{"compound": "Zn2Pb3S3Te2", "space_group": "R3m", "method": "HSE", "formation energy per atom [eV per atom]": -0.4}
{"compound": "Co2GaGe", "space_group": "Fm-3m", "system": "+4.5% biaxial strain in the (001) plane", "method": "DFT-LDA", "calculated band gap [eV]": 0.0}
{"compound": "Ca2PtAu3", "space_group": "R-3m", "method": "HSE", "density of states within about 0.2 eV of the Fermi energy [states/eV per atom]": 0.355}
{"compound": "Mg4ZnCdSe6", "space_group": "P1", "method": "GGA-PBEsol", "polycrystalline longitudinal sound velocity [km/s]": 4.249, "transverse acoustic velocity v_T in polycrystalline form [km/s]": 2.027, "Debye temperature from elastic constants [K]": 229.7}
{"compound": "scandium sesquiselenide (Sc2Se3)", "space_group": "C2/m", "method": "r²SCAN", "remark": "without LO-TO splitting", "top zone-centre optical mode [1/cm]": 301}
{"compound": "MgBi2ZrO6 (magnesium bismuth zirconium oxide)", "space_group": "R-3", "method": "DFT-LDA", "volume per atom [A^3/atom]": 13}
{"compound": "Pd2CuSn4", "space_group": "R-3m", "system": "+0.8% biaxial strain in the (10-10) plane", "method": "GGA-PBEsol", "density of states within about 0.2 eV of the Fermi energy [states/eV per atom]": 0.373, "E_strain [meV atom⁻¹]": 0.953, "average in-plane normal stress (+ tensile, − compressive) [GPa]": 0.916}
{"compound": "InGa2AlSb4 (indium gallium aluminum antimonide)", "space_group": "I-4", "system": "+2% uniaxial strain along [110]", "method": "r2SCAN+SOC", "E_strain [meV atom⁻¹]": 2.909, "uniaxial stress (tension positive) [GPa]": 1.514}
{"compound": "Pb3SnSe4 (lead tin selenide)", "space_group": "R-3m", "system": "-2% biaxial strain in the (0001) plane", "method": "HSE", "remark": "doubtful: the gap is so narrow that the bands may be crossed or inverted", "calculated smallest direct gap [eV]": 0.356}
{"compound": "SnC6Si", "space_group": "P3m1", "method": "GGA-PBEsol", "density of states within about 0.2 eV of the Fermi energy [states/eV per atom]": 0.185}
{"compound": "Mg4BeSe3Te2", "space_group": "Imm2", "method": "MACE-MPA-0 (machine-learned potential)", "remark": "without LO-TO splitting", "top zone-centre optical mode [1/cm]": 463}
{"compound": "HfTiVN3", "space_group": "P3m1", "system": "-1.6% biaxial strain in the (0001) plane", "method": "r²SCAN", "lattice strain perpendicular to the (0001) planes [%]": 1.318}
{"compound": "V4Cr2N3 (vanadium chromium nitride)", "space_group": "C2", "system": "on the lattice of Nb2V4N3", "method": "PBEsol+SOC", "total magnetic moment per atom [μ_B/atom]": 0.2}
{"compound": "hafnium zirconate (HfZrO4)", "space_group": "P-4m2", "system": "at 5 GPa", "method": "r²SCAN", "calculated band gap [eV]": 4.9}
{"compound": "AcKSe2 (actinium potassium selenide)", "space_group": "R-3m", "method": "r²SCAN", "volume per atom [A^3/atom]": 35}
{"compound": "NbVAu2 intermetallic", "space_group": "P4/mmm", "system": "-1.5% biaxial strain in the (110) plane", "method": "HSE", "lowest q = 0 optical phonon frequency ν_opt (minus sign if imaginary) [1/cm]": 78.59}
{"compound": "Pb2GeSn", "space_group": "R-3m", "method": "r²SCAN", "density of states within about 0.2 eV of the Fermi energy [states/eV per atom]": 0.178}
{"compound": "Li2CdSnS4 (lithium cadmium tin sulfide)", "space_group": "I-42m", "system": "+3% biaxial strain in the (001) plane, other dimensions held", "method": "RS-DDH", "calculated smallest direct gap [eV]": 3.238, "experiment": "unstrained Li2CdSnS4 (Pmn21): band gap 3.26 eV (powder, diffuse reflectance)"}
{"compound": "CaCuSb (calcium copper antimonide)", "space_group": "P6_3/mmc", "method": "GGA-PBEsol", "formation energy per atom [eV per atom]": -0.7}
{"compound": "BiSeBr", "space_group": "P63mc", "system": "+0.75% biaxial strain in the (0001) plane", "method": "DFT-LDA", "calculated band gap [eV]": 1.1, "experiment": "unstrained BiSeBr (Pnma): optical gap 1.5 eV (light polarised E parallel to c)"}
{"compound": "barium tritelluride (BaTe3)", "space_group": "P-42_1m", "method": "GGA-PBEsol", "maximum zone-centre vibrational frequency of the computational cell [1/cm]": 147.3}
{"compound": "HfTi2O6 (hafnium titanium oxide)", "space_group": "P-31m", "method": "r²SCAN", "volume per atom [A^3/atom]": 11}
{"compound": "Hg3CdS3Te", "space_group": "Pmn2_1", "method": "Stillinger-Weber (force field)", "polycrystalline shear modulus in the Voigt-Reuss-Hill approximation [GPa]": 23.97, "VRH-averaged elastic modulus E [GPa]": 63.38, "maximum zone-centre vibrational frequency of the computational cell [1/cm]": 353.4, "energy of mixing ΔE_mix (reference states: Hg4S3Te and Cd4S3Te, both in space group Pmn21) [meV atom⁻¹]": -0.361, "ν_VRH": 0.322, "polycrystalline longitudinal sound velocity [km/s]": 3.559}
{"compound": "CaNiPb intermetallic", "space_group": "P4/nmm", "method": "HSE", "volume per atom [A^3/atom]": 24}
{"compound": "Ag3InGa2S6", "space_group": "C2/m", "method": "r²SCAN", "volume per atom [A^3/atom]": 22}
{"compound": "NaCdP (sodium cadmium phosphide)", "space_group": "P4/nmm", "method": "GGA-PBEsol", "remark": "without LO-TO splitting", "top zone-centre optical mode [1/cm]": 276}
{"compound": "VRuAuZn intermetallic", "space_group": "F-43m", "method": "GGA-PBEsol", "remark": "without LO-TO splitting", "top zone-centre optical mode [1/cm]": 197}
{"compound": "NaCuC2 (sodium copper carbide)", "space_group": "P4/mmm", "method": "MACE-MPA-0 (machine-learned potential)", "volume per atom [A^3/atom]": 18}
{"compound": "ZrTiNbN3 (zirconium titanium niobium nitride)", "space_group": "P3m1", "method": "MACE-MPA-0 (machine-learned potential)", "formation energy per atom [eV per atom]": -1.5}
{"compound": "In2GaAsP2", "space_group": "I-4m2", "method": "DD-r2SCANH+SOC", "calculated band gap [eV]": 1.2}
{"compound": "ZrAgAl intermetallic", "space_group": "P-6m2", "system": "-1.5% uniaxial strain along [0001]", "method": "BLYP", "volume per atom [A^3/atom]": 20}
{"compound": "La3FeBi", "space_group": "R3m", "method": "HSE", "volume per atom [A^3/atom]": 29}